{"formula": "anti-CdCl2-type Cs2O", "case": "at 4.5 GPa", "xc": "PBEsol", "B0 [GPa]": 39}
{"formula": "V3Co", "sg": "Pm-3n", "case": "on the lattice of V3Ir", "xc": "LAK", "near-Fermi-level density of states (DOS, window half-width ≈ 0.2 eV) [states/eV per atom]": 0.673, "spin polarization near the Fermi level [%]": 21.82, "maximum site-projected spin moment [μB]": 1.477}
{"formula": "AlIn2P2Sb", "sg": "I-4m2, no. 119", "xc": "PET-MAD-S 1.6 (machine-learned potential)", "remark": "without LO-TO splitting", "highest-frequency Γ mode without LO–TO splitting [cm⁻¹]": 383}
{"formula": "WMoGeSi3", "sg": "P4mm", "xc": "PET-OMat-S (machine-learned potential)", "enthalpy of formation [eV atom⁻¹]": -0.3}
{"formula": "CsCl-type GaRh", "xc": "PET-OMAD-S (machine-learned potential)", "isotropic shear modulus μ (Hill approximation) [GPa]": 62.34, "VRH-averaged elastic modulus E [GPa]": 168.4, "C11 [GPa]": 241.1, "C12 [GPa]": 161.4, "C44 [GPa]": 84.15, "Poisson's ratio (Voigt–Reuss–Hill average)": 0.351}
{"formula": "rutile SnO2", "sg": "P42/mnm", "case": "at 8 GPa", "experiment": "SnO2 (P42/mnm) at ambient pressure: C33 = 449 GPa (single crystal, ultrasonic pulse superposition), C44 = 103.1 GPa (single crystal, 300 K), Poisson's ratio = 0.29 (298 K)", "xc": "PBEsol", "C33 [GPa]": 449.3, "C44 [GPa]": 94.45, "Poisson's ratio (Voigt–Reuss–Hill average)": 0.368}
{"formula": "rocksalt CaS", "sg": "Fm-3m, no. 225", "case": "+1.5% biaxial strain in the (001) plane", "xc": "LDA", "remark": "doubtful", "electron effective mass m* [mₑ]": 0.40}
{"formula": "cubic SrF2", "sg": "Fm-3m", "case": "at 3 GPa", "xc": "GW (G0W0@PBE)", "calculated VBM–CBM gap [eV]": 10.4}
{"formula": "BAl2PAs2", "sg": "P3m1", "xc": "PET-OMat-S (machine-learned potential)", "C44 [GPa]": 45.98, "Poisson's ratio (Voigt–Reuss–Hill average)": 0.248, "empirical Vickers hardness estimate [GPa]": 7.647, "polycrystalline longitudinal sound velocity [km/s]": 6.588, "transverse sound velocity vt of the polycrystalline aggregate [km/s]": 3.811, "Debye temperature ΘD from the average sound velocity [K]": 468.0}
{"formula": "AlYScN3", "sg": "P3m1, no. 156", "xc": "PET-MAD-S 1.6 (machine-learned potential)", "B0 [GPa]": 189}
{"formula": "AlB3N4", "sg": "P6_3mc, no. 186", "xc": "HSE06@PBE", "calculated VBM–CBM gap [eV]": 6.4}
{"formula": "L12 SnPt3", "case": "at 8 GPa", "xc": "LDA", "near-Fermi-level density of states (DOS, window half-width ≈ 0.2 eV) [states/eV per atom]": 0.286, "average electron speed at the Fermi level [10⁵ m/s]": 3.287, "polarization-averaged intraband plasma energy [eV]": 2.512, "ρ × λ (directional average) [10⁻¹⁶ Ω m²]": 28.72}
{"formula": "AuAg2In", "sg": "P-6m2", "xc": "PBEsol", "remark": "without LO-TO splitting", "highest-frequency Γ mode without LO–TO splitting [cm⁻¹]": 169}
{"formula": "ordered CdS0.5Te0.5", "sg": "P-4m2, no. 115", "case": "-0.75% biaxial strain in the (001) plane", "xc": "PBEsol", "transverse sound velocity vt of the polycrystalline aggregate [km/s]": 1.639, "Debye temperature ΘD from the average sound velocity [K]": 178.7}
{"formula": "CuAu-ordered GaAlAs2", "sg": "P-4m2", "case": "-0.8% uniaxial strain along [001]", "xc": "PBEsol", "C13 [GPa]": 53.33, "C33 [GPa]": 106.8, "C44 [GPa]": 53.18, "E_strain [meV per atom]": 0.342, "uniaxial tensile stress (negative in compression) [GPa]": -0.590, "Poisson's ratio (Voigt–Reuss–Hill average)": 0.258}
{"formula": "Cd2HgS3", "sg": "P3m1, no. 156", "xc": "LDA", "remark": "doubtful: the gap is so narrow that the bands may be inverted", "harmonic mean of the directional hole effective masses [mₑ]": 0.109}
{"formula": "zincblende CdS", "sg": "F-43m, no. 216", "case": "-0.75% biaxial strain in the (111) plane", "experiment": "unstrained CdS (hexagonal, P63mc): electron mass = 0.21 m_e", "xc": "PBEsol", "electron effective mass m* [mₑ]": 0.11}
{"formula": "PtZrGe", "sg": "F-43m, no. 216", "experiment": "PtZrGe (Pnma): volume = 16.91 Å³/atom (295 K, diffraction)", "xc": "LDA", "V/N [Å³/atom]": 19}
{"formula": "ordered In0.25Al0.75As", "sg": "R3m, no. 160", "xc": "HSE06+D3(BJ)", "calculated VBM–CBM gap [eV]": 1.7}
{"formula": "Ti2MoRu", "sg": "P4/mmm", "xc": "PET-MAD-S 1.6 (machine-learned potential)", "enthalpy of formation [eV atom⁻¹]": -0.5}
{"formula": "ordered BeTe0.25S0.75", "sg": "P-43m, no. 215", "xc": "PBEsol", "calculated VBM–CBM gap [eV]": 1.6}
{"formula": "ordered W0.25Mo0.75N", "sg": "P-6m2, no. 187", "xc": "PBEsol", "remark": "without LO-TO splitting", "highest-frequency Γ mode without LO–TO splitting [cm⁻¹]": 630}
{"formula": "wurtzite BN", "experiment": "BN (cubic, F-43m): thermal conductivity = 6 W/(cm K), or 600 W/(m K) (300 K); BN (h-BN, P63/mmc): thermal conductivity = 602 W/(m K) (in the basal plane, 298 K, trilayer, uncertainty 247); BN (hexagonal (α-BN), P63/mmc): thermal conductivity = 2.9 W/(m K) (along c)", "xc": "PET-OMat-S (machine-learned potential)", "average lattice thermal conductivity at 300 K [W/mK]": 644.6, "lattice thermal conductivity perpendicular to the c axis at 300 K [W/mK]": 666.7, "κL,c(300 K) [W/mK]": 600.4, "average lattice thermal conductivity of the isotopically pure crystal at 300 K [W/mK]": 1208}
{"formula": "zincblende BP", "case": "+2% uniaxial strain along [111], other dimensions held", "experiment": "BP (F-43m): smallest direct gap = 4.25 eV (film, photo- and electroreflectance)", "xc": "GW (G0W0@PBE)", "calculated lowest direct bandgap [eV]": 4.000}